Calculated properties

Ba2Hf3O9Pb (P4/mmm, #123), +0.75% biaxial strain in the (110) plane by PET-OMat-S (machine-learned potential) -> strain energy Es 1.635 meV atom⁻¹, half-trace of the in-plane stress tensor (compression negative) 2.327 GPa
perovskite BaS3Zr by PBE0@PBE -> computed electronic band gap 2.67 eV; vs observed: band gap = 1.88 eV (powder, diffuse reflectance)